## monoclinic Al2O3 (aluminium oxide) (C2/m), with the lattice vectors of Ga2O3
LDA results
calculated smallest direct gap: 3.866 eV
lab value: unstrained Al2O3 (sapphire, R-3c): band gap = 9.25 eV

## Cu2CdSiS2Te2 (C2), -1% uniaxial strain along [001]
DD-r2SCANH results
calculated smallest direct gap: 1.755 eV

## rhombohedral ScBi3Se6 (R3m)
evGW0@r2SCAN results
calculated smallest direct gap: 1.133 eV

## cubic SnS2 (tin(IV) sulfide) (Fd-3m)
DD-r2SCANH results
calculated smallest direct gap: 2.541 eV
lab value: SnS2 (P-3m1): smallest direct gap = 2.88 eV (optical measurement)

## Bi3AlSe6 (R3m)
HSE06+D3(BJ) results
calculated smallest direct gap: 0.838 eV
hole mass (harmonic mean over directions): 0.224 m_e

## MgHgF4 (P4/mmm)
r²SCAN results
calculated smallest direct gap: 2.772 eV

## tetragonal perovskite lead titanium oxide, uniaxial [100] strain of -3.6%, laterally clamped
HSE06 results
calculated smallest direct gap: 3.630 eV

## CsNbCl6 (R-3), at 4 GPa
r2SCAN-L results
calculated smallest direct gap: 2.352 eV

## tetragonal Sc3InN4 (I4/mmm), P = 1.5 GPa
evGW@r2SCAN results
calculated smallest direct gap: 2.059 eV

## monoclinic NiPtAg2O4 (P2/m), [010] axis strained uniaxially by -1.5%
DSH results
calculated smallest direct gap: 2.574 eV

## trigonal ScAgTe2 (P-3m1)
r2SCAN+rVV10 results
calculated smallest direct gap: 1.123 eV

## triclinic LuMoO4Br (P-1), [001] axis strained uniaxially by -1.6%
HSE06 results
calculated smallest direct gap: 3.250 eV
energy relative to the unstrained cell: 1.404 meV/atom
uniaxial stress, positive in tension: -1.620 GPa

## monoclinic arsenic(III) selenide (P21/c), uniaxial [001] strain of -3%, laterally clamped
rVV10 results
calculated smallest direct gap: 1.178 eV
lab value: unstrained As2Se3 (phase not stated): smallest direct gap = 2.2 eV (single crystal, optical absorption and photoconduction)

## rhombohedral TlAlPAs (R3m), with the lattice vectors of InAlPAs
r2SCAN+D3(BJ)-ATM results
calculated smallest direct gap: 0.587 eV

## orthorhombic MgCd3STe3 (Amm2)
HSE06 results
calculated smallest direct gap: 1.456 eV

## orthorhombic Sc2S2Se (Immm), uniaxial [001] strain of +2%, laterally clamped
M06 results
calculated smallest direct gap: 3.287 eV

## SrScF5 (P-1), on the lattice of SrAuF5
HSE06 results
calculated smallest direct gap: 6.176 eV

## hexagonal BaMg3Se4 (P63/mmc)
HSE06 results
calculated smallest direct gap: 2.516 eV

## 3R-LaCuO2, uniaxial [11-20] strain of +3%, laterally clamped
HSE06 results
calculated smallest direct gap: 3.927 eV
energy relative to the unstrained cell: 8.002 meV/atom
uniaxial stress, positive in tension: 4.601 GPa

## tetragonal BaPbSe2 (P4/mmm)
HSE06 results
calculated smallest direct gap: 1.593 eV

## monoclinic ScYAl2N4 (P2/m), with the lattice vectors of ScInAl2N4
PBEsol results
calculated smallest direct gap: 0.492 eV

## cubic BaSr3Te4 (Pm-3m)
mTASK results
calculated smallest direct gap: 3.488 eV

## orthorhombic CsRbPdCl4 (Pmmm)
r²SCAN results
calculated smallest direct gap: 1.946 eV

## Mg2PN3 (Cmc21), +0.5% uniaxial strain along [001]
HSE06 results
calculated smallest direct gap: 5.829 eV

## orthorhombic MgCdSe2 (Pmc21)
DD-RSH-CAM results
calculated smallest direct gap: 3.195 eV

## monoclinic Ag2NaInI4 (P2/m), with the lattice vectors of K2NaInI4
r2SCAN+SOC results
calculated smallest direct gap: 2.461 eV

## LaLuS3 (Cmcm)
HSE06 results
calculated smallest direct gap: 2.042 eV

## Al4PAs3 (Pmm2), -4.5% uniaxial strain along [001]
evGW@r2SCAN results
calculated smallest direct gap: 1.880 eV

## rhombohedral Pb5SSeTe3 (R3m)
HSE06 results
calculated smallest direct gap: 1.637 eV

## zinc-blende InP (F-43m), +0.8% uniaxial strain along [110]
r2SCAN+D3(BJ)-ATM results
calculated smallest direct gap: 1.044 eV
lab value: unstrained InP (sphalerite, F-43m): band gap = 1.35 eV (at Γ)

## tetragonal Cs2ZrBr5I (I4mm), (100)-plane biaxial strain: +1.6%
DD-RSH-CAM results
calculated smallest direct gap: 4.830 eV

## SrO3 (Aea2), at 5 GPa
HSE06 results
calculated smallest direct gap: 4.572 eV